delta-Al3Ni2 (P-3m1); DFT-PBE; a-axis lattice constant: 4.031 Å; unit-cell parameter c: 4.930 Å; vs measured: a = 4.036, c = 4.901 Å (hexagonal)
CdI2-type CoO2, isolated sheet, 3 layers thick; r²SCAN+D3(BJ); energy of cleavage: 0.38 J/m^2
rhombohedral Zr3NbC4 (R-3m, No. 166), point defect Hf_Zr (site 2 of 2), on 1 of 12 sublattice sites; DFT-PBEsol; density of states N(E) averaged over approximately E_F ± 0.4 eV: 0.248 states/eV per atom
rhombohedral NiAl (R-3m, No. 166); DFT-PBE; ρλ figure of merit for c-axis transport: 7.434 10⁻¹⁶ Ω m²
IrCoCuAl3 (P4mm), neutral Cu vacancy, 24-atom cell; DFT-r2SCAN; average displacement of first-nearest-neighbor atoms away from the defect site: -0.030 Å; maximum atomic displacement in the host lattice: 0.069 Å
HfNb3N4 (P-6m2), neutral N vacancy (next to 6 Nb), 32-atom cell, from the pure elements; DFT-PBEsol; defect formation energy: 3.32 eV
hexagonal ScAuGe(11-20) slab (P63mc, No. 186), 8.6 Å thick; DFT-PBEsol; E_vac − E_VBM: 4.21 eV
Ga2TeSe (Cm); PBE+D3(BJ); a-axis lattice constant: 10.49 Å; unit-cell parameter b: 3.983 Å; density ρ: 5.405 g/cm3; avg. NN distance r_NN: 2.532 Å; angle β between the conventional lattice vectors a and c: 105.9 deg
β-MoGe2 (I4/mmm, No. 139), neutral point defect C_i, Ge-rich limit, 27-atom supercell; DFT-r2SCAN (remark: doubtful: it includes the strain energy of another functional's geometry); defect formation energy: 3.48 eV
KNaGeF6 (F-43m), O substituting for F, 16.7% O; DFT-PBE; a-axis lattice constant: 8.345 Å; mean nearest-neighbor distance d_NN of the dopant site: 1.863 Å; volume change per atom: 2.042 %
tetragonal HfZrTi2O8 (I-4, No. 82), neutral point defect V_Ti (site 1 of 2), 24-atom simulation cell; DFT-PBEsol; total magnetic moment per cell: 4 μ_B; maximum local spin moment: 0.653 μ_B
hexagonal HfN(10-10) slab (P63/mmc, No. 194), 10.8 Å thick; DFT-PBEsol; density of states N(E) averaged over approximately E_F ± 0.2 eV: 0.373 states/eV per atom
tetragonal ordered ZnSe0.8Te0.2(100) slab (I-4m2, No. 119), 4.1 Å thick; DFT-PBE; avg. NN distance r_NN: 2.420 Å; film thickness (nucleus to nucleus): 3.021 Å; shortest interatomic distance d_min: 2.392 Å
cubic Ta6AuAg (Pm-3, No. 200), point defect Cu_Ag, on 1 of 4 sublattice sites; DFT-PBE (remark: doubtful: it includes the strain energy of another functional's geometry); substitutional energy: -0.70 eV
B2 TiCo(110) slab, 8.4 Å thick; DFT-r2SCAN (remark: doubtful: it includes the strain energy of another functional's geometry); surface energy: 2.27 J/m^2
BiSb3S3Te3 (Cm), sheet, 1 layer; DFT (LDA) (remark: doubtful); E_vac − E_VBM: 5.13 eV
rhombohedral GeSb2Te4 (R3m, No. 160); DFT (LDA) (remark: doubtful: it includes the strain energy of another functional's geometry); heat of formation: -0.08 eV atom⁻¹; vs measured: GeSb2Te4 (layered tetradymite-like, R-3m): formation enthalpy -79.14 kJ/mol (298 K, silver-saturated, extrapolated from 455-505 K, EMF of galvanic cells)
orthorhombic ordered PdGe0.5Si0.5(100) slab (Pmn21, No. 31), 6.9 Å thick; rev-vdW-DF2; density of states N(E) averaged over approximately E_F ± 0.2 eV: 0.380 states/eV per atom
ferroelectric LiTaO3 (R3c); RPBE; heat of formation: -2.64 eV atom⁻¹; vs measured: formation enthalpy -1416 kJ/mol (rhombohedral, powder, 298 K, oxide melt solution calorimetry with thermochemical cycle)
WC-type VN; DFT-PBEsol (remark: doubtful); density of states N(E) averaged over approximately E_F ± 0.2 eV: 0.152 states/eV per atom
Ni2GeSi, (100) film, about 9 Å thick; DFT-PBEsol; a-axis lattice constant: 4.527 Å; unit-cell parameter b: 4.601 Å; avg. NN distance r_NN: 2.330 Å; thickness d from the bottommost to the topmost atom: 8.052 Å
cubic PtCuNi (F-43m, No. 216), neutral point defect V_Ni, 24 atoms per supercell, pure elements as reference; MACE-MPA-0 (machine-learned potential); defect formation energy: 0.57 eV
PdPt, slab cut parallel to the (101) plane, slab thickness ca. 11 Å, Miller indices {111} in the underlying cubic lattice, Ni substitution at the outermost Pd positions; DFT-PBE; density of states N(E) averaged over approximately E_F ± 0.2 eV: 1.832 states/eV per atom; spin polarization near E_F: -41.94 %; maximum local spin moment: 0.938 μ_B
rhombohedral Hf2Zr2NbN5 (R3m, No. 160), neutral point defect V_N (next to 3 Nb and 3 Zr), 40-atom simulation cell; DFT-PBE; average displacement of first-nearest-neighbor atoms away from the defect site: 0.011 Å; maximum atomic displacement in the host lattice: 0.036 Å